{"compound": "BaSrO2", "space_group": "#187", "system": "-2% [11-20] uniaxial strain", "method": "PBEsol", "low-frequency dielectric constant": 18}
{"compound": "PbTe (lead telluride)", "space_group": "#63", "expt.": "PbTe (Fm-3m): volume = 33.36 Å³/atom (120 K, diffraction)", "method": "GFN1-xTB (tight binding)", "volume [Å^3/atom]": 30}